HSE06 predicts that Sr6SnO8 (space group Fm-3m) has a calculated bandgap energy of 3.97 eV.
r²SCAN+rVV10 predicts that LaP3O9 (space group C2221) has a volume of 13.8 Å³ per atom. Experiment gives it a volume of 13.90 Å³/atom (diffraction).
r²SCAN with independent particles and r²SCAN's gap, at long wavelengths gives Ca₂BiO₂(AsO₄) (space group No. 36) (gap: own, wavelength: 589, thickness: 500) a static refractive index in the independent-particle approximation of 1.95 and a static birefringence Δn (IPA) of 0.092.
phonons alone in r²SCAN, at 300 K predicts that Hf₆CO (space group No. 163) has an electron λ_mfp (300 K, r2SCAN) of 9.0 nm.
r2SCAN gives Li2FeSiS4 (space group Pmn21) a largest atom-resolved magnetic moment of 3.30 μB, a net magnetization of 0.00 T and a magnetic energy difference ΔE = E_other − E_FM (lowest-energy other order) of -2 meV per magnetic atom.
r²SCAN+rVV10 predicts that Sr₃CdO₄ (space group No. 221) has a shear modulus G of 62 GPa and an elastic modulus (E) of 155 GPa.
r2SCAN gives Tb₄GeSi₃ (space group No. 25) a ΔH_f of -0.92 eV per atom.
r²SCAN, from the optical spectrum predicts that Ti2InN (space group P63/mmc) has a Drude plasma frequency of 3.39 eV.
Boltzmann equation in the hybrid HSE06 predicts that Mg5ZnN4 (space group Pmmn) has a relative coherence contribution to the lattice thermal conductivity at 300 K (BTE, HSE06) of 9.26 %, a ratio of κ_L along the most conductive direction to that along the least conductive at 300 K (Boltzmann transport, HSE06) of 1.51, a κ_L along the lowest-κ direction at 300 K (HSE06, BTE) of 5.28 W/m-K, a mean ratio of phonon linewidth to phonon frequency at 300 K from the Boltzmann equation with HSE06 force constants of 2.43 % and a directionally averaged HSE06 κ_L at 300 K of 6.92 W/m-K.
HSE06 gives Ag₂MgGeS₄ (space group No. 111) a calculated smallest direct band-gap energy E_g,dir of 1.81 eV.
HSE06 predicts that CsYZnTe₃ (space group No. 63) has a HSE06 BTE lattice thermal conductivity κ_L in the best-conducting direction at 300 K of 1.36 W/m-K.
r²SCAN+rVV10 gives the (100) facet of cryolite (sodium aluminum fluoride) a surface energy per unit area of 0.70 J/m².
r²SCAN+rVV10 gives Bi₂O₂(BO₃) (space group No. 36) a majority-minus-minority spin polarisation of the current of 0.00 %, an rms electron velocity at the Fermi level of 3.06 10⁵ m/s, an ω_p,min over all directions of 1.29 eV, a bulk resistivity times mean free path, ρ_0λ of 30.5 10⁻¹⁶ Ω m², a (ρλ)_min (best transport axis) of 15.3 10⁻¹⁶ Ω m² and a resistivity–mean free path product along the least favorable axis of 90.4 10⁻¹⁶ Ω m².
a photodiode's simulation (drift-diffusion from r²SCAN and HSE06, with an input set by hand) gives YInN₂ (space group No. 62) (wavelength: 248, thickness: 2000, diameter: 80, bias: 5, gap: HSE06, bands: semilocal, permittivity: 12.3) (remark: with an input set by hand) a photodiode f_3dB of 8.37 GHz, a QE (λ = 248 nm) of 100 %, a product of 3 dB bandwidth and QE of 8.37 GHz and a saturation photocurrent per unit area of 599.6 A/cm².
HSE06, with r²SCAN's spin-orbit correction gives Ba2GeTe2Se2 (space group P21/m) a calculated photodiode E_g of 1.44 eV.
r²SCAN+rVV10 gives La3Ga3Al (space group C2/m) a ⟨ε_2^inter⟩ (λ = 800–2500 nm) of 33.7, a ⟨σ_abs⟩/V over the 700–1350 nm band for a small sphere in H₂O of 4.9 μm² per μm³ and a ⟨σ_abs⟩/V over the 400–700 nm band for a small sphere in H₂O of 14.4 μm² per μm³.